crystal, symmetry, functional, mean atomic volume [Å³ per atom], expt.
CaBr2, Pnma, r2SCAN, 28.0, CaBr2 (Pnnm): volume = 32.74 Å³/atom (diffraction)
hexagonal AlB, "P63/mmc, hexagonal", r²SCAN+rVV10, 10.5, -